InGaAs2 in P4/mmm; r2SCAN meta-GGA; density of states within about 0.4 eV of the Fermi level 0.478 states/eV per atom; shear modulus (Hill average) 36.64 GPa; Young's modulus (Hill average) 94.78 GPa; energy of mixing from InAs and GaAs in the Fm-3m structure 42.21 meV/atom; Poisson's ratio (Hill average) 0.293; longitudinal speed of sound in a polycrystal 4.365 km/s
Ba2PN3(110) slab in No. 63, film 16.4 angstroms in thickness; vdW-DF-cx; electron affinity 1.9 eV
intermetallic Mg2Ga in No. 189, Pb(Mg) (13-fold site), 1 out of 18; r2SCAN+rVV10; substitution energy 0.7 eV
intermetallic SrCo2Ga2(100) slab in No. 139, film 6.2 angstroms in thickness; r2SCAN meta-GGA (remark: doubtful); spin polarisation near the Fermi level -10.17 %
intermetallic Sc3RuPt2 in No. 164; PET-OMAD-S (machine-learned potential) (remark: doubtful: the cell is unstable against strain in DFT); elastic constant C44 24.50 GPa; Poisson's ratio (Hill average) 0.427; longitudinal speed of sound in a polycrystal 4.069 km/s; transverse speed of sound in a polycrystal 1.454 km/s; elastic Debye temperature 192.4 K
niobium selenide (Nb2Se) in No. 129; HSE06+D3(BJ); volume 17 Å³/atom; vs lab value: Nb2Se (C2/m): volume 18.51 Å³/atom (diffraction)
Ti3VC2P2 in P3m1; DFT (PBEsol) (remark: without LO-TO splitting); top optical phonon 612 cm-1
MnC6N6H8O2 in No. 12, neutral Va(O), supercell size: 46 atoms, reference: pure elements; r2SCAN+rVV10; defect formation energy 2.0 eV
intermetallic FePt2Ni in No. 123, Co(Fe), 1 out of 8; PBEsol+DMFT; largest lasting moment of a d shell in the paramagnet 2.822 μB; largest instantaneous moment of a d shell 2.986 μB
ordered Hf0.5Zr0.5V2 in No. 216, neutral Va(Hf), supercell of 24 atoms; HSE06 hybrid DFT; density of states within about 0.4 eV of the Fermi level 0.931 states/eV per atom
uranium molybdenum boride (UMoB4) in No. 65, Ta(U), 1 out of 4; DFT (PBEsol); density of states within about 0.4 eV of the Fermi level 0.679 states/eV per atom; largest spin moment on one atom 0.000 μB
VW2GeSi5 in No. 107; r2SCAN meta-GGA; energy of formation -0.3 eV/atom
Pb2SnSe3 in Cmmm, (010) surface, 9.1 Å film; HSE06 hybrid DFT; ionization energy 4.4 eV
intermetallic Mg4PdAu2, film, in (0001) orientation,, film thickness ~15 Å, plane indexed on the ordered lattice, Al replacing the outermost Mg atoms; DFT (PBEsol); mean distance to the nearest neighbour 2.655 Å; height between the outermost atoms 12.10 Å; distance from a replaced site to the nearest atom of the rest of the film 2.508 Å
Mg3SeTe2(010) slab in No. 9, film 6.7 angstroms in thickness; HSE06 hybrid DFT; surface energy 0.4 J/m2
Ti4CuAg5 in Amm2; DFT (PBEsol); volume 16 Å³/atom
AgCu2 in Fd-3m, neutral Ag vacancy, 24-atom cell; N12-SX; density of states within about 0.4 eV of the Fermi level 0.256 states/eV per atom
tetragonal TaNi3; r2SCAN meta-GGA; volume 12 Å³/atom; vs lab value: volume 12.26 Å³/atom (diffraction)
yttrium iron aluminum silicide (Y3FeAl3Si2) in No. 189, Ga(Si), 1 out of 6; r2SCAN+rVV10; substitution energy 0.4 eV
LaNiO6At in No. 149, Zr(La), 1 out of 6; DFT-LDA (remark: doubtful: it includes the strain energy of another functional's geometry); substitution energy 0.0 eV
intermetallic Fe2Ni7(0001) slab in No. 162, film 12.0 angstroms in thickness; BEEF-vdW; net moment 1.1 μB/atom
intermetallic Ti2MoMn3 in No. 123; r2SCAN meta-GGA; bulk modulus 192 GPa
barium oxide (Ba3O2) in No. 109; MACE-MPA-0 (machine-learned potential); energy of formation -2.0 eV/atom
potassium lanthanum tantalum oxide (KLaTa2O6) in No. 225; MACE-MPA-0 (machine-learned potential); energy of formation -2.9 eV/atom
intermetallic Sc3Ru2Co(110) slab in No. 123, film 8.9 angstroms in thickness; HSE06 hybrid DFT; density of states within about 0.2 eV of the Fermi level 0.610 states/eV per atom
La3GeN(100) slab in No. 127, film 7.0 angstroms in thickness; DFT (PBEsol); surface energy 0.8 J/m2
Ni2Al2Se5 in P-3m1; rVV10 (remark: not the ground state; doubtful); density of states within about 0.2 eV of the Fermi level 0.463 states/eV per atom; shear modulus (Hill average) 20.78 GPa; Young's modulus (Hill average) 54.01 GPa; elastic constant C11 102.5 GPa; elastic constant C12 34.54 GPa; elastic constant C13 20.82 GPa
intermetallic Ca2AgIn8 in No. 123, neutral Va(Ca), supercell of 33 atoms; r2SCAN meta-GGA; density of states within about 0.4 eV of the Fermi level 0.407 states/eV per atom
copper bismuth oxide (Cu6BiO8) in No. 225, neutral Va(Cu), supercell of 30 atoms; HSE12s; density of states within about 0.4 eV of the Fermi level 0.418 states/eV per atom
YScTe3 in P21/m; DFT (PBEsol); elastic Debye temperature 185.8 K
intermetallic Y6In5Ga(100) slab in No. 65, film 7.8 angstroms in thickness; PET-OMat-S (machine-learned potential); surface energy 0.9 J/m2
intermetallic HfZr2Ag in No. 123; vdW-DF-cx; density of states within about 0.2 eV of the Fermi level 0.778 states/eV per atom